[PET-OMat-S (machine-learned potential)] scandium aluminate (#161), Mg substitutional on Al (MgAl), 1 in every 8 substituted: substitution energy = 2.26 eV
[DFT-HSE06] digallium pentatelluride (#87): calculated band gap = 1.35 eV; vs lab value: Ga2Te5 (I4/m): smallest direct gap = 1.36 eV (film, optical absorption corrected for scattering)
[DFT-r2SCAN] Al1 Cs2 H6 Na1 (#225): volume = 15.8 Å³/atom
[vdW-DF2] GaAl4Sb5 (Imm2), (100) surface, 8.7 Å film (remark: doubtful: it includes the strain energy of another functional's geometry): surface energy = 0.53 J/m2
[PBE+rVV10L] HgTe (P3221), (10-10) surface, 15.1 Å film (remark: doubtful: it includes the strain energy of another functional's geometry): surface energy = 0.32 J/m2
[DFT-PBE] AuCr2GaO4 (C2/m), Rh substituting for Cr, under -1% of biaxial strain in the (001) plane (on the ordered crystal's own axes), 25% Rh (remark: not the ground state): density of states within about 0.4 eV of the Fermi level = 0.185 states/eV per atom, spin polarisation near the Fermi level = 21.58 %, net spin moment of the cell = 8.76 μB, largest spin moment on one atom = 2.751 μB
[HSEsol] In1 O3 Sc1 (#155): calculated widest gap near the Fermi level = 4.196 eV, calculated gap between filled and empty levels = 4.196 eV
[revPBE] rhombohedral molybdenum disulphide, sheet, 3-layer-thick film (remark: doubtful): ionization energy = 5.25 eV; vs lab value: MoS2 (2H monolayer, P63/mmc): ionisation energy = 6.02 eV (monolayer, UPS)
[DFT (LDA)] Ni1 Pt1 Si2 (100) (#31), thickness t = 7.0 Å: work function = 5.10 eV
[DFT-PBEsol] Co1 Mo1 Ni1 Si3 (11-20) (#160), thickness t = 3.8 Å: mean distance to the nearest neighbour = 2.278 Å, distance between the film's outermost nuclei = 2.349 Å, shortest distance between two atoms = 2.232 Å
[DFT-r2SCAN] cadmium antimonide (010) (#61), thickness t = 8.3 Å: electron affinity = 3.72 eV
[DFT-r2SCAN] B2 C1 La1 Rh2 (100) (#139), thickness t = 7.7 Å: work function = 3.91 eV
[DFT-r2SCAN] C15 HfZn2 (#227), Ti substitutional on Hf (TiHf), 1 in every 8 substituted: density of states within about 0.4 eV of the Fermi level = 0.651 states/eV per atom, spin polarisation near the Fermi level = 9.14 %, net spin moment of the cell = 0.890 μB, largest spin moment on one atom = 1.532 μB
[WC] magnesia, (10-10) film, ~12 Å thick: ionization energy = 5.11 eV
[DFT-r2SCAN] rock-salt SnAs (Fm-3m): lattice constant a = 5.750 Å; vs lab value: a = 5.722 Å (powder XRD)
[DFT-PBEsol] Al1 As2 In1 (#1), neutral In-site vacancy (VIn) (site 2 of 3), 24-site supercell, all Δμ = 0 relative to the elemental phases: formation energy = 3.11 eV